1. Mg2Si (Pnma), +1.6% uniaxial strain along [001], other dimensions held: DFT (PBEsol) electronic DOS in a window of about ±0.4 eV centered on the Fermi energy 0.242 states/eV per atom, strain energy E$_{s}$ 1.914 meV/atom, axial stress under uniaxial loading (tensile positive) 1.848 GPa
2. fcc nickel, biaxially strained by +1.5% in the (110) plane, cell otherwise fixed: DFT (r2SCAN) magnetic moment 0.70 μB per atom [lab value: unstrained Ni (fcc, Fm-3m): saturation moment per atom 0.616 μB (ground state, T = 0)]
3. Zn3SnHg2S6 (P1): PBEsol0 calculated bandgap energy 2.09 eV
4. Ca3Ti2O7 (Cmc21): hybrid DFT (HSE06) calculated bandgap energy 4.00 eV [lab value: band gap 3.94 eV (single crystal, 300 K, optical absorption)]
5. LiIBr2 (No. 194): vdW-DF-cx calculated bandgap energy 0.70 eV
6. MgHg$_{3}$S$_{4}$ (R3m), under biaxial strain of +0.8% in the (0001) plane: hybrid DFT (HSE06) V/N 25.4 A^3/atom
7. Ta$_{2}$PtAl$_{3}$ (R$\bar{3}$m): MACE-MPA-0 (machine-learned potential) polycrystalline shear modulus in the Voigt-Reuss-Hill approximation 100.1 GPa, Hill Young's modulus E$_{H}$ 258.9 GPa, c$_{11}$ 343.9 GPa, c$_{12}$ 152.1 GPa, c$_{13}$ 130.5 GPa, c$_{33}$ 366.7 GPa
8. C$_{5}$H$_{5}$Cl$_{3}$Ti (P2$_{1}$/m), under an applied pressure of 1.5 GPa: r²SCAN+D3(BJ) (remark: doubtful: the cell may not be fully relaxed) effective mass of electrons 4.12 m0